Computed values

InGaAsSb (R3m, rhombohedral) by DFT-PBE => volume per atom 29.8 Å³ per atom
Mg2SnSe2Te (P3m1, trigonal), at 1.5 GPa by DFT-PBE => unit cell dimension a 4.079 angstrom, unit cell dimension c 10.17 angstrom, ρ 5.132 g/cc, mean NN distance 2.833 angstrom
InNbS4 (I-4, tetragonal) by DFT-PBEsol => elastic-constant Debye temperature TD 181.6 K
Li2MnCoP2 (P-4m2), +1% biaxial strain in the (001) plane by DFT-PBE => wavenumber of the lowest-lying optical phonon at the Brillouin zone centre (negative if imaginary) 227.0 cm⁻¹
Hf2ZrTiO8 (C222, orthorhombic), +3.6% biaxial strain in the (001) plane, other dimensions held by DFT-PBE (remark: doubtful) => electron band mass 1.10 m_0
SnSi5Ge6 (Pm), -1.6% uniaxial strain along [100] by DFT-r2SCAN => electron band mass 0.27 m_0
TaCuAl2 (I4/mmm, tetragonal) by DFT (LDA) => density of states within about 0.2 eV of the Fermi energy 1.155 states/eV per atom, mean Fermi speed 2.673 10⁵ m/s
NiAg (Cmmm, orthorhombic) by DFT-PBEsol => magnetization M 0.11 Bohr magnetons per atom
half-Heusler LiAuSb, -1.5% uniaxial strain along [110] by DFT-r2SCAN => Fermi-level density of states 0.406 states/eV per atom, mean Fermi speed 8.320 10⁵ m/s, E_strain 0.214 meV atom⁻¹, uniaxial stress σ (positive in tension) -0.177 GPa
C2Si (P3m1, trigonal), -1.2% biaxial strain in the (0001) plane by DFT-PBE (remark: without LO-TO splitting) => highest-frequency Γ mode without LO–TO splitting 1111 cm⁻¹
AlBN2 (P3m1), +4.5% biaxial strain in the (0001) plane by PW91 => volume per atom 9.0 Å³ per atom
AgYO2 (P63/mmc, hexagonal) by DFT-PBEsol => wavenumber of the lowest-lying optical phonon at the Brillouin zone centre (negative if imaginary) 30.25 cm⁻¹, ⟨ε∞⟩ 5.112, long-wavelength refractive index n∞ averaged over polarisation directions 2.261, optical anisotropy Δn (ne − no) -0.085
Mo2Se3Te (P3m1) by PBE+D3(BJ) => ΔHf -0.56 eV atom⁻¹
Ba4HfV3O12 (Cmmm, orthorhombic) by PBE+U => largest single-site spin moment (m_max) 1.470 μB
GdB5C (P4mm, tetragonal) by MACE-MPA-0 (machine-learned potential) => ΔHf -0.37 eV atom⁻¹
GaSb3STe5 (R3m, rhombohedral) by r²SCAN+rVV10 => density of states within about 0.2 eV of the Fermi energy 0.141 states/eV per atom
NaLiV2Se4 (P2/m, monoclinic) by DFT-PBEsol => unit cell dimension a 6.466 angstrom, lattice parameter b 3.602 angstrom, unit cell dimension c 6.605 angstrom, ρ 4.833 g/cc, mean NN distance 2.605 angstrom, lattice angle β of the conventional cell 90.17 degrees
Pt3CoSi4 (P21/m, monoclinic), +3% biaxial strain in the (010) plane by DFT-PBEsol => volume per atom 14.3 Å³ per atom
YInO3 (yttrium indate) (R32, rhombohedral) by DFT-PBE (remark: doubtful) => direction-averaged hole mass mh (harmonic mean) 1.903 m_0
K2CoTiO4 (Pmm2, orthorhombic) by vdW-DF-C09 => magnetization M 0.01 Bohr magnetons per atom
BaSrZr2O6 (P4/mmm, tetragonal), +2% biaxial strain in the (001) plane by HSE06@PBE => calculated Eg 4.96 eV
Cs3RbClI3 (R-3m, rhombohedral), -1% biaxial strain in the (10-10) plane by DFT-PBEsol => unit cell dimension c 7.612 angstrom, ρ 4.476 g/cc, mean NN distance 3.762 angstrom, shortest center-to-vertex distance in the Cl coordination polyhedron 3.762 angstrom, maximum first-shell bond length around chlorine 3.811 angstrom, strain perpendicular to the (10-10) plane 0.760 %
GeSi5 (Imm2, orthorhombic) by DFT-PBEsol => volume per atom 20.4 Å³ per atom
Sr2TiSnO6 (P4/mmm, tetragonal) by MACE-MPA-0 (machine-learned potential) => volume per atom 13.0 Å³ per atom
BN, sheet, +0.75% biaxial strain in its plane by DFT-PBEsol => mean NN distance 1.457 angstrom, thickness between the outermost atoms 0.000 angstrom, shortest center-to-vertex distance in the B coordination polyhedron 1.457 angstrom, maximum first-shell bond length around boron 1.457 angstrom
MgZnTi2O6 (R3, rhombohedral) by DFT-PBE => ρ 4.423 g/cc, mean NN distance 1.899 angstrom, unit cell dimension a 5.127 angstrom, unit cell dimension c 13.92 angstrom, average distance from the Ti site to its 6 nearest neighbors 2.014 angstrom
ordered Mg0.2Zn0.8Se (R3m, rhombohedral) by PET-OMat-S (machine-learned potential) => modulus of rigidity (Hill average) 24.28 GPa, VRH Young's modulus 63.19 GPa, C11 91.76 GPa, C12 36.31 GPa, C13 30.44 GPa, C33 99.33 GPa
fluorite-type LuH2 (Fm-3m), +1.5% biaxial strain in the (110) plane by vdW-DF-cx => calculated Eg 0.00 eV [observed: unstrained LuH2 (Fm-3m): band gap = 0 eV (a metal, no gap)]
HfSSe (P-6m2) by PET-OMat-S (machine-learned potential) (remark: doubtful: it includes the strain energy of another functional's geometry) => ΔHf -1.24 eV atom⁻¹
NbMo2CrN4 (P-3m1, trigonal) by MACE-MPA-0 (machine-learned potential) (remark: without LO-TO splitting) => highest-frequency Γ mode without LO–TO splitting 582 cm⁻¹
TaMnRuAl (F-43m, cubic), -0.5% biaxial strain in the (001) plane by DFT-r2SCAN => calculated Eg 0.00 eV
Os2Al3C (Pmn21), at 8 GPa by DFT-PBE => calculated Eg 0.00 eV